Calculated properties

AuAgF6 (space group P-3) by r²SCAN -> heat of formation -1.1 eV atom⁻¹
Sr2Ag2CoO2Se2 (space group I4/mmm) by PBEsol+DMFT -> largest long-lived d-shell local moment in the paramagnetic state 2.701 μB, highest instantaneous on-site magnetic moment of the d electrons 2.752 μB
Pd2Co3Pt2Ni (space group I-4m2), -0.75% biaxial strain in the (100) plane by PBEsol -> spin polarisation in the vicinity of the Fermi level -64.60 %, max. atomic spin moment ms 1.907 μB, strain energy Es 1.370 meV/atom, ⟨σ∥⟩ (tension positive) -2.344 GPa
Hg7Se6Te (space group R3m), at 1.5 GPa by BEEF-vdW -> volume 32 Å³ per atom
V3C (space group Pnma) by r²SCAN -> mass density 6.263 g/cm3, average nearest-neighbor distance 2.129 angstrom, lattice parameter a 5.468 angstrom, b-axis length 6.588 angstrom, cell length c 4.853 angstrom, d_min(V–any atom) 2.092 angstrom
SiGe4 (space group R-3m), -2% biaxial strain in the (11-20) plane by r²SCAN -> calculated band gap 0.3 eV; vs lab value: unstrained Ge0.8Si0.2 (diamond, random alloy, Fd-3m): band gap = 0.85 eV (300 K)
Cr4Al2SiC (space group P-6m2), at 6 GPa by PBEsol -> lattice parameter a 2.701 angstrom, cell length c 28.58 angstrom, mass density 5.555 g/cm3, average nearest-neighbor distance 2.288 angstrom, shortest Cr nearest-neighbour distance 1.911 angstrom, longest Cr bond length in the first coordination shell 2.701 angstrom
Cu7Sn3 (space group C2/m) by MACE-MPA-0 (machine-learned potential) -> lowest optical-branch frequency at the BZ center (negative for an imaginary mode) 52.02 cm^-1